Simulation summary

Within MACE-MPA-0 (machine-learned potential), Hf5ZrSe3 (R3) is found to have a bulk modulus K of 124 GPa.

Within mBEEF, monoclinic In4SiS4 (Cc) (under uniaxial strain of +2% in the [010] direction) is found to have a calculated minimum direct energy gap of 0.965 eV.

Sn5S7 (P-3m1) was studied in r2SCAN+rVV10, where its near-Fermi-level density of states (DOS, window half-width ≈ 0.4 eV) equals 0.351 states/eV per atom.

Within RS-DDH, tetragonal InYOSe2 (P4/nmm) is found to have a calculated bandgap of 1.48 eV.

tetragonal Al4NiCo2Ru (P4/mmm) was studied in GGA-PBEsol, where its ΔHf equals -0.63 eV atom⁻¹.

tetragonal XeCl2 (I4/mmm) was studied in r2SCAN+D3(BJ) (remark: doubtful), where its effective mass of electrons equals 0.98 m_0.

Within MACE-MPA-0 (machine-learned potential), wurtzite MgTe is found to have a cell volume per atom of 34.5 Å³ per atom. In experiments on it, the volume is 33.00 Å³/atom (diffraction).

Within MS2, tetragonal Ga2NiMn (P4/mmm) (cell parameters taken from MnPdGa2) is found to have a near-Fermi-level density of states (DOS, window half-width ≈ 0.2 eV) of 0.399 states/eV per atom, an average vF of 4.788 10⁵ m/s, a near-EF spin polarization of -9.07 % and a highest spin magnetic moment among all atomic sites of 2.728 μ_B.

LaPdCuLi (R3m) (+3.6% shear strain between [11-20] and [1-100]) was studied in PET-OMat-S (machine-learned potential), where its elastic strain energy equals 2.157 meV per atom and its shear stress equals 0.939 GPa.

Within r²SCAN, tetragonal Al2Pd5Lu (I4/mmm) is found to have a near-Fermi-level density of states (DOS, window half-width ≈ 0.2 eV) of 0.248 states/eV per atom.

rhombohedral V2Mg2SrO8 (R3m) was studied in PBE0, where its calculated bandgap equals 5.21 eV.

Within HSE, trigonal Al3InAs2P2 (P3m1) (under uniaxial strain of -1% in the [11-20] direction) is found to have a cell volume per atom of 22.8 Å³ per atom.

TlPbBr3 (Pnma) was studied in r²SCAN, where its cell volume per atom equals 33.9 Å³ per atom.

Within GGA-PBEsol, monoclinic GaAgMg2Te3Se (Cm) is found to have a calculated bandgap of 1.17 eV.

Within r²SCAN, tetragonal ZnPd2Pt5 (I4/mmm) (+1.2% isotropic strain within the (100) plane) is found to have a cell volume per atom of 15.1 Å³ per atom.

tetragonal Al2Pt4La (I4/mmm) was studied in r²SCAN, where its near-Fermi-level density of states (DOS, window half-width ≈ 0.2 eV) equals 0.372 states/eV per atom.